Calculated properties

At the AMSET without the carriers' screening of phonons (r2SCAN's bands fitted to HSE06's, with spin-orbit coupling) level, Ga$_{2}$SnTe (I-42d, No. 122) shows an AMSET-calculated hole mobility μ$_{h}$ at 600 K of 150 cm² V⁻¹ s⁻¹, an AMSET-calculated p-type power factor maximized over carrier concentration at 600 K of 37.0 μW/(cm K²), a p-type Seebeck coefficient S (10¹⁹ cm⁻³, 600 K, AMSET) of 336 μV K⁻¹, a p-type zT_max at 600 K for an assumed κ$_{lat}$ of 1.13, an AMSET hole mobility along the second-best axis at 600 K of 143 cm² V⁻¹ s⁻¹ and a Fröhlich scattering rate for holes in the pristine material at 600 K of 23.4 per ps. According to DFT (r2SCAN), Y3Au7Si4 (C2/m) has an E$_{form}$ of -0.6 eV atom⁻¹. At the r2SCAN+rVV10 level, Ca3PbSe4 (Pmmm) shows a magnetization M of 0.0 μB/atom. According to DFT (r2SCAN), NaGe$_{3}$P$_{3}$ (Pmc2$_{1}$, No. 26) has a mean atomic volume of 23 Å^3/atom. Measurements on NaGe3P3 (Pmc21) find a volume of 22.51 Å³/atom (93 K, diffraction). At the DFT (r2SCAN) level, the (112) facet of CaAl$_{2}$S$_{4}$ (calcium thioaluminate) (Fddd, No. 70) shows a surface energy per unit area of 0.5 J/m2. According to DFT (r2SCAN), Pd$_{8}$InBi$_{2}$ (Immm, No. 71) has a modulus of elasticity in shear of 38 GPa and an E of 103 GPa. According to DFT (r2SCAN), Fe$_{3}$Sn$_{4}$ (C2/m, No. 12) has a density of 8.00 g/cm^3, a formation energy with respect to competing phases of 117 meV per atom, a cohesive energy (E$_{coh}$) of 3.75 eV atom⁻¹ and a DOS at E$_{F}$ of 0.48 per eV per atom. At the DFT (r2SCAN) level, AlB2-type ZrB2 (P6/mmm) shows a density of 6.07 g/cm^3, a formation energy with respect to competing phases of -279 meV per atom, a cohesive energy (E$_{coh}$) of 7.07 eV atom⁻¹ and a DOS at E$_{F}$ of 0.09 per eV per atom. In the lab, it shows a density of 6.09 g/cm³ (AlB2 type, X-ray density) and a cohesive energy of 484.15 kcal/mol (derived from the formation enthalpy). According to r2SCAN+rVV10, CoAs$_{2}$ (cobalt diarsenide) (P2$_{1}$/c, No. 14) has an E$_{form}$ of -0.3 eV atom⁻¹. Experiment gives CoAs2 (P21/c) a formation enthalpy of -92.1 kJ/mol, or -0.318 eV/atom. At the DFT (r2SCAN) level, LaCd2 (P6/mmm) (remark: the magnetic order is undecided) shows a magnetization M of 0.1 μB/atom. At the r2SCAN+rVV10 level, the (332) surface of Zr2Si (I4/mcm) shows an E$_{vac}$ − E$_{F}$ of 4.0 eV. According to r2SCAN+rVV10, the (101) facet of Ag$_{2}$CdSiTe$_{4}$ (I-4, No. 82) has a surface energy per unit area of 0.4 J/m2.